{"compound": "In4AlGa3P6As2", "space_group": "Pm", "system": "-2.4% biaxial strain in the (001) plane", "method": "HSE06@PBE", "calculated lowest direct bandgap [eV]": 0.853}
{"compound": "D022 tantalum trialuminide", "space_group": "I4/mmm", "system": "16 GPa", "measured": "TaAl3 (I4/mmm) at ambient pressure: volume = 15.75 Å³/atom (293 K, diffraction)", "method": "DFT (PBEsol)", "atomic volume [Å^3/atom]": 14.1}